Simulation summary

* Ir₅NiGe₃Si₃ in Imm2: SevenNet-l3i5 (machine-learned potential) enthalpy of formation -0.3 eV atom⁻¹
* Y₂ScInN₄ in I4̄m2: PET-MAD-S 1.6 (machine-learned potential) B0 174 GPa
* zavaritskite (BiOF) in P4/nmm: PBEsol enthalpy of formation -1.9 eV atom⁻¹
* zinc blende ZnS in F4̄3m, +1.5% biaxial strain in the (001) plane: PBEsol average volume per atom 19 A^3/atom [measured: unstrained ZnS (F-43m): volume = 19.78 Å³/atom (diffraction)]